crystal; space group; system; theory; result; expt.
LaRu₃GeSi; P6̄c2, No. 188; substitutional As on the Ge site, 16.7% As; DFT-PBEsol; "a 5.603 Å; cell parameter along the c axis 7.376 Å; average nearest-neighbor distance at the 6-coordinate dopant site 2.452 Å; relative change in volume per atom 0.061 %"; -
BaMgSe₂ (barium magnesium selenide); R3̄m, No. 166; substitutional Bi on the Se site, 1 in 14; DFT-PBE; "a 4.375 Å; cell parameter along the c axis 21.09 Å; average nearest-neighbor distance at the 3-coordinate dopant site 3.037 Å; relative change in volume per atom 2.587 %"; -
InGaSeTe; R3m, No. 160; under +1% of biaxial strain in the (0001) plane (on the ordered crystal's own axes); PBE+D3(BJ); "a 4.089 Å; cell parameter along the c axis 24.64 Å"; -
rhombohedral BiFeO₃; R3c, No. 161; -; DFT-r2SCAN; "a 5.577 Å; cell parameter along the c axis 13.87 Å"; a = 5.579, c = 13.869 Å (rhombohedrally distorted perovskite, hexagonal setting, X-ray diffraction)
In₃P₂As; P3m1, No. 156; -; DFT (LDA); "a 4.161 Å; cell parameter along the c axis 20.54 Å"; -
Ti₂CN; R3̄m, No. 166; substitutional P on the N site, 1 in 7; DFT-PBEsol; "a 3.044 Å; cell parameter along the c axis 14.94 Å; average nearest-neighbor distance at the 6-coordinate dopant site 2.300 Å; relative change in volume per atom 4.066 %"; -
CrO₃ (chromium oxide); Ama2, No. 40; substitutional Ta on the Cr site, 12.5% Ta; r2SCAN+D3(BJ); "a 5.835 Å; b-axis length 8.362 Å; cell parameter along the c axis 4.604 Å; average nearest-neighbor distance at the 4-coordinate dopant site 1.870 Å; relative change in volume per atom 0.850 %"; -
La₃Si₂ (lanthanum silicide); P4/mbm, No. 127; -; DFT-PBEsol; "a 7.830 Å; cell parameter along the c axis 4.367 Å; mass density 5.866 g/cm^3; mean distance to the closest neighbouring atom 2.874 Å; mean separation ⟨d⟩ between lanthanum and its 4 closest neighbors 3.172 Å"; a = 7.87, c = 4.5 Å, density 5.633 g/cm³ (X-ray)
NiAg₃In₂ intermetallic; Pm, No. 6; -; DFT-r2SCAN; "a 4.947 Å; b-axis length 4.720 Å; cell parameter along the c axis 5.133 Å; mass density 9.669 g/cm^3; mean distance to the closest neighbouring atom 2.795 Å; mean separation ⟨d⟩ between nickel and its 12 closest neighbors 2.898 Å"; -
Ni4As3Bi; Pmm2; -; DFT-PBE; "a 3.755 Å; b-axis length 5.131 Å; cell parameter along the c axis 6.619 Å; mass density 8.706 g/cm^3; mean distance to the closest neighbouring atom 2.459 Å; mean separation ⟨d⟩ between bismuth and its 6 closest neighbors 2.669 Å"; -
Ti₃Pt intermetallic; Pm3̄n, No. 223; substitutional Mg on the Ti site, 1 in 24; DFT-PBEsol; "a 4.987 Å; average nearest-neighbor distance at the 14-coordinate dopant site 2.920 Å; relative change in volume per atom 0.458 %"; -
Pb₂CGe; P6₃mc, No. 186; -; DFT-PBE; "a 4.111 Å; cell parameter along the c axis 14.19 Å; mass density 7.982 g/cm^3; mean distance to the closest neighbouring atom 2.462 Å; shortest interatomic contact 2.342 Å"; -
MoSTe; -; substitutional Bi on the Te site in a sheet, 1 in 12; DFT-PBEsol; "a 3.321 Å; height difference Δz between the highest and lowest atoms 3.588 Å; average nearest-neighbor distance at the 3-coordinate dopant site 2.866 Å; relative change in area per atom 0.408 %"; -
Cd₆MgSeTe₆; Cm, No. 8; -; DFT-PBE; "a 20.12 Å; b-axis length 4.633 Å; cell parameter along the c axis 11.33 Å; interaxial angle β in the conventional cell 111.9 deg"; -
CaCo4O8; R-3m; Cl substituting for O (site 2 of 2), 1 in 16; DFT-PBE; "a 5.683 Å; cell parameter along the c axis 16.39 Å; average nearest-neighbor distance at the 3-coordinate dopant site 2.357 Å; relative change in volume per atom 1.102 %"; -
Cs₂PbCdCl₆ (cesium lead cadmium chloride); P4/mmm, No. 123; substitutional Se on the Cl site (next to 1 Cd and 1 Pb), 1 in 24; DFT-PBE; "a 7.788 Å; cell parameter along the c axis 5.633 Å; average nearest-neighbor distance at the 2-coordinate dopant site 2.791 Å; relative change in volume per atom 0.953 %"; -
MgBC; P6̄m2, No. 187; substitutional Cl on the B site, 8.33% Cl; DFT-PBEsol; "a 2.932 Å; cell parameter along the c axis 3.650 Å; average nearest-neighbor distance at the 3-coordinate dopant site 2.189 Å; relative change in volume per atom 5.471 %"; -
ReO₃ (rhenium oxide); P6₃22, No. 182; substitutional Nb on the Re site, under +1.5% of biaxial strain in the (0001) plane, 25% Nb; DFT-PBEsol; "a 4.920 Å; cell parameter along the c axis 4.478 Å; average nearest-neighbor distance at the 6-coordinate dopant site 1.972 Å; relative change in volume per atom 1.823 %"; -
CsBaSb₄ (cesium barium antimonide); Pm, No. 6; -; DFT-PBE; "a 5.484 Å; b-axis length 4.316 Å; cell parameter along the c axis 10.60 Å"; -
HgZn3S4; P3m1; -; DFT-PBEsol; "a 3.861 Å; cell parameter along the c axis 25.61 Å"; -
Pt₃Fe intermetallic; P4/mmm, No. 123; substitutional Au on the Pt site (site 1 of 2), 1 in 24; DFT-PBE; "a 3.931 Å; cell parameter along the c axis 3.880 Å; average nearest-neighbor distance at the 12-coordinate dopant site 2.792 Å; relative change in volume per atom 0.507 %"; -
Al₄P₂AsSb; R3m, No. 160; substitutional Ge on the P site (site 1 of 2), 1 in 8; DFT-r2SCAN; "a 4.015 Å; cell parameter along the c axis 40.03 Å; average nearest-neighbor distance at the 4-coordinate dopant site 2.417 Å; relative change in volume per atom 0.506 %"; -
Cd₂SbTaAs₄; Pmm2, No. 25; substitutional Si on the As site (next to 2 Cd and 2 Sb), 1 in 16; DFT-PBEsol; "a 4.191 Å; b-axis length 8.744 Å; cell parameter along the c axis 5.999 Å; average nearest-neighbor distance at the 4-coordinate dopant site 2.583 Å; relative change in volume per atom -0.832 %"; -
Sc₂InGaN₄ (scandium indium gallium nitride); Pmm2, No. 25; -; DFT-r2SCAN; "a 3.184 Å; b-axis length 4.528 Å; cell parameter along the c axis 6.281 Å; mass density 6.060 g/cm^3; mean distance to the closest neighbouring atom 2.204 Å; mean separation ⟨d⟩ between gallium and its 6 closest neighbors 2.217 Å"; -
SnPtSSe3; C2/m; -; rev-vdW-DF2; "a 23.27 Å; b-axis length 3.766 Å; cell parameter along the c axis 6.515 Å; mass density 7.044 g/cm^3; mean distance to the closest neighbouring atom 2.517 Å; interaxial angle β in the conventional cell 105.7 deg"; -
Ti₄GeSi₇; C2, No. 5; substitutional Al on the Si site (site 5 of 5), 7.14% Al; DFT-PBE; "a 8.636 Å; b-axis length 8.339 Å; cell parameter along the c axis 4.854 Å; average nearest-neighbor distance at the 14-coordinate dopant site 2.861 Å; relative change in volume per atom 1.058 %"; -
AuZnPt4; Pm; -; DFT-PBEsol; "a 4.759 Å; b-axis length 4.617 Å; cell parameter along the c axis 4.763 Å; mass density 19.09 g/cm^3; mean distance to the closest neighbouring atom 2.735 Å; mean separation ⟨d⟩ between zinc and its 12 closest neighbors 2.775 Å"; -
GaAl₅N₆ (gallium aluminum nitride); P31m, No. 157; substitutional O on the N site (site 3 of 3), 5.56% O; DFT-r2SCAN; "a 5.417 Å; cell parameter along the c axis 5.045 Å; average nearest-neighbor distance at the 4-coordinate dopant site 1.958 Å; relative change in volume per atom 1.202 %"; -
Si5Ge4Sn; Imm2; -; DFT-PBE; "a 4.022 Å; b-axis length 4.028 Å; cell parameter along the c axis 28.50 Å"; -
K₃Ta₂NbO₉ (potassium tantalum niobium oxide); P4/mmm, No. 123; -; DFT-PBEsol; "a 3.986 Å; cell parameter along the c axis 11.96 Å"; -
Ni₆In₂BiSb (nickel indium bismuth antimonide); Pmm2, No. 25; -; DFT-PBEsol; "a 4.159 Å; b-axis length 5.128 Å; cell parameter along the c axis 7.303 Å"; -
FeSe (iron selenide); -; sheet; DFT (LDA); "a 3.592 Å; mean distance to the closest neighbouring atom 2.260 Å; height difference Δz between the highest and lowest atoms 2.744 Å; mean separation ⟨d⟩ between selenium and its 4 closest neighbors 2.260 Å"; -